{"formula": "Cu2Ga2SeSTe2", "sg": "C2", "xc": "r²SCAN+D3(BJ)-ATM", "atomic volume [Å^3/atom]": 23.3}
{"formula": "HgMg4Se2Te3", "sg": "R3m", "xc": "r2SCAN meta-GGA", "conduction-band effective mass [m_e]": 0.15}
{"formula": "Ti3Mo2Al", "sg": "P4/mmm", "xc": "r2SCAN meta-GGA", "near-Fermi-level density of states (DOS, window half-width ≈ 0.4 eV) [states/eV per atom]": 0.961}
{"formula": "AlP", "sg": "P42/mnm", "xc": "GW (G0W0@LDA)", "computed bandgap energy [eV]": 2.50, "experiment": "AlP (zincblende, F-43m): band gap 2.43 eV (300 K, indirect)"}
{"formula": "Ag2ZnGeS4", "sg": "Pc", "case": "on the lattice of Ag2ZnSiS4", "xc": "DFT-LDA", "computed direct gap Eg,dir [eV]": 1.002, "experiment": "unstrained Ag2ZnGeS4 (tetragonal, I-42m): band gap 2.5 eV"}
{"formula": "LaCaCu2Ga2", "sg": "P-3m1", "case": "on the lattice of SrCaCu2Ga2", "xc": "HSE06 hybrid DFT", "near-Fermi-level density of states (DOS, window half-width ≈ 0.2 eV) [states/eV per atom]": 0.639}
{"formula": "Cr4Pd", "sg": "Fmmm", "xc": "HSEsol", "near-Fermi-level density of states (DOS, window half-width ≈ 0.4 eV) [states/eV per atom]": 0.645}
{"formula": "ZrCu2Ge2", "sg": "Fmmm", "xc": "r²SCAN+SOC", "atomic volume [Å^3/atom]": 15.4}
{"formula": "Ba2Sr2Mg4Si3Ge", "sg": "I4mm", "xc": "optB88-vdW", "remark": "doubtful: it includes the strain energy of another functional's geometry", "enthalpy of formation [eV/atom]": -0.48}
{"formula": "Mg6ZnAl", "sg": "Pm-3", "xc": "r2SCAN meta-GGA", "remark": "doubtful", "near-Fermi-level density of states (DOS, window half-width ≈ 0.2 eV) [states/eV per atom]": 0.301}
{"formula": "scheelite ZrGeO4", "case": "-1.5% biaxial strain in the (001) plane", "xc": "r2SCAN meta-GGA", "energy relative to the unstrained structure [meV/atom]": 7.235, "average in-plane normal stress (+ tensile, − compressive) [GPa]": -7.477}
{"formula": "In2SnCl2Br2", "sg": "C2/m", "xc": "rVV10", "remark": "without LO-TO splitting", "highest optical phonon frequency at Γ [cm⁻¹]": 199}
{"formula": "CaPtAgGe2", "sg": "F222", "case": "on the lattice of SrPtAgGe2", "xc": "HSE06 hybrid DFT", "computed bandgap energy [eV]": 0.00}
{"formula": "Sc2Ru2Al", "sg": "Immm", "case": "-0.8% biaxial strain in the (001) plane", "xc": "r2SCAN meta-GGA", "near-Fermi-level density of states (DOS, window half-width ≈ 0.2 eV) [states/eV per atom]": 0.663, "energy relative to the unstrained structure [meV/atom]": 1.978, "average in-plane normal stress (+ tensile, − compressive) [GPa]": -2.166}
{"formula": "LuSi2NbO8", "sg": "I-4m2", "xc": "DFT (PBEsol)", "remark": "doubtful: two programs disagree under PBEsol", "hole effective mass mh* harmonically averaged over directions [m_e]": 4.524}
{"formula": "ZrTa2TiSi2", "sg": "Cm", "xc": "r²SCAN+SOC", "enthalpy of formation [eV/atom]": -0.67}
{"formula": "HfPdAl2", "sg": "P4/mmm", "xc": "HSE06 hybrid DFT", "remark": "without LO-TO splitting", "highest optical phonon frequency at Γ [cm⁻¹]": 325}
{"formula": "Cs2Rb2AuI2Cl", "sg": "P2/m", "xc": "SevenNet-l3i5+D3(BJ) (machine-learned potential)", "enthalpy of formation [eV/atom]": -1.44}
{"formula": "CaAg4P2", "sg": "Cmmm", "xc": "TPSS", "near-Fermi-level density of states (DOS, window half-width ≈ 0.2 eV) [states/eV per atom]": 0.258}
{"formula": "LaYO3", "sg": "P-3m1", "case": "at 5 GPa", "xc": "r2SCAN meta-GGA", "computed direct gap Eg,dir [eV]": 4.421}
{"formula": "Ir6SnPb5", "sg": "R32", "xc": "r²SCAN+SOC", "atomic volume [Å^3/atom]": 20.8}
{"formula": "Ti6PdSn", "sg": "Pm-3", "xc": "vdW-DF", "remark": "doubtful: the average over energy may be far from the value at the Fermi level itself, and can even change the other way", "near-Fermi-level density of states (DOS, window half-width ≈ 0.2 eV) [states/eV per atom]": 1.190}
{"formula": "Zn2SnPbSb4", "sg": "I-4", "xc": "r2SCAN meta-GGA", "density [g/cm3]": 6.070, "mean nearest-neighbour distance [Å]": 2.702, "cell parameter a [Å]": 6.350, "c lattice constant [Å]": 12.81, "avg. distance from Sn to its 4 NNs [Å]": 2.840, "avg. distance from Pb to its 4 NNs [Å]": 2.916}
{"formula": "YCd2AsO6", "sg": "R3", "case": "on the lattice of YCd2SbO6", "xc": "DFT (PBEsol)", "static dielectric constant κ": 24.1}
{"formula": "Mg3ZnGe2O8", "sg": "P-3m1", "xc": "DFT (PBEsol)", "enthalpy of formation [eV/atom]": -2.12}
{"formula": "CdS", "sg": "R3m", "case": "+2.25% biaxial strain in the (0001) plane", "xc": "r2SCAN meta-GGA", "atomic volume [Å^3/atom]": 26.0, "experiment": "unstrained CdS (F-43m): volume 24.81 Å³/atom (diffraction)"}
{"formula": "epsilon-InSe", "case": "+1.6% uniaxial strain along [0001]", "xc": "rVV10", "remark": "doubtful: differences from other cells or methods may come from unequal k-meshes, smearings or other settings", "lowest zone-centre optic mode frequency (negative when imaginary) [cm⁻¹]": 16.59}
{"formula": "NiAs-type TiAs", "case": "+3% shear strain between [11-20] and [1-100]", "xc": "r2SCAN meta-GGA", "electron-phonon resistivity at 300 K [μΩ-cm]": 34.5}
{"formula": "ZnCdSe2", "sg": "P-4m2", "xc": "DFT (PBEsol)", "mean phonon thermal conductivity κph at a temperature of 300 K [W/mK]": 7.181, "in-plane (⊥ c) lattice thermal conductivity at 300 K [W/mK]": 7.278, "phonon thermal conductivity along the c-axis at 300 K [W/mK]": 6.985, "average lattice thermal conductivity of the isotopically pure crystal at 300 K [W/mK]": 7.352}
{"formula": "YSc3S8", "sg": "P1", "xc": "DFT (PBEsol)", "atomic volume [Å^3/atom]": 19.8}
{"formula": "Fr2MoCuI6", "sg": "Fm-3m", "xc": "PBEsol+SOC", "remark": "not the ground state", "magnetic moment per atom [μ_B/atom]": 0.30}
{"formula": "Ba3VSe5", "sg": "I4/mcm", "xc": "DFT-LDA", "remark": "doubtful: it includes the strain energy of another functional's geometry", "enthalpy of formation [eV/atom]": -1.56}